First-principles data

compound  space group  system  method  remark  atomic volume [Å³ per atom]  experiment
CuPSr  P6_3/mmc, no. 194  -  HSE06 hybrid DFT  -  20.9  -
ordered Hg0.6Zn0.4S  Imm2, no. 44  -  Stillinger-Weber (force field)  -  22.9  -
In6P3SbAs2  Cm  -  DFT (PBEsol)  -  27.7  -
Al3As2Sb  I-4m2, no. 119  -  HSE06 hybrid DFT  -  24.9  -
Ca2Ni2Zn  Immm, no. 71  -  OFR2  -  18.5  -
Cu2S3Si  Cmc2_1, no. 36  uniaxial strain ε = -1% along [100]  DFT (PBEsol)  -  17.0  -
TaMnRh2  P4/mmm  -  HSE06 hybrid DFT  doubtful: it relaxed to a cell whose proportions differ from the given one's by over 8%  14.9  -
Ti4SiC2Sb  P-6m2  -  DFT-LDA  -  13.2  -
HfRh3  R-3m, no. 166  -  r2SCAN+SOC  -  15.0  HfRh3 (Pm-3m): volume 14.96 Å³/atom (diffraction)
GaN6Sc4Y  P-3m1, no. 164  -  PET-OMAD-S (machine-learned potential)  -  11.4  -
NiAl3  Pmmm  -  DFT (PBEsol)  -  13.9  -
ordered HgS0.25Te0.25Se0.5  Cm, no. 8  -  SG4  -  29.4  -
ordered Sn0.5Si0.25Ge0.25O2  I-4m2, no. 119  -  r2SCAN meta-GGA  -  11.0  -
AsBSi2  I-42d, no. 122  biaxial ε∥ = +1.5%, (001) plane  r2SCAN meta-GGA  -  16.6  -
ordered Mg0.4Hg0.2Zn0.4O  R3m, no. 160  at a pressure of 3 GPa  optPBE-vdW  -  13.0  -
ordered Mg0.5Cd0.25Zn0.25O  I-42m, no. 121  biaxial ε∥ = +1.6%, (001) plane  rev-vdW-DF2  -  13.1  -
CaO8P2Si  C2/m, no. 12  -  MACE-MPA-0 (machine-learned potential)  -  11.5  -
Fe6Co3SiGe2  C2/m  -  HSE06 hybrid DFT  -  12.6  -
AgAlNiTi  F-43m, no. 216  at a pressure of 8 GPa  DFT (PBEsol)  -  13.6  -
AgSn5  Cmmm, no. 65  -  DFT (PBEsol)  -  24.7  -
ordered In0.25Ga0.25Al0.5P  P-4m2, no. 115  -  vdW-DF3-opt2  -  21.8  -
ordered In0.25Al0.75As0.25Sb0.75  R3m, no. 160  -  PET-OMAD-S (machine-learned potential)  -  28.8  -
RbTlGeCl5Br  Imm2  -  rev-vdW-DF2  -  27.5  -
O3SiTl  P-31m, no. 162  -  r2SCAN meta-GGA  -  14.6  -
SrCaCdAsSb  Cmc21  -  HSE06 hybrid DFT  -  29.7  -
MnRe2FeB4  Pm  -  HSE06 hybrid DFT  doubtful  9.4  -
Cu3Ir4Ga2  P-3m1  -  HISS  -  13.1  -
Fe5Ga2Ni  I4/mmm, no. 139  biaxial ε∥ = -1%, (100) plane  r2SCAN+rVV10  -  11.7  -
As2Sn2Sr  C2/m, no. 12  -  mBEEF  -  27.9  As2Sn2Sr (R3m): volume 27.27 Å³/atom (diffraction)
ordered HgGe0.5Si0.5Sb2  I-4, no. 82  -  r2SCAN meta-GGA  -  30.9  -
CuCoP  P4/nmm  -  PET-OMat-S (machine-learned potential)  -  12.0  -
Ga4N2PAs  I-4  -  r2SCAN meta-GGA  -  15.7  -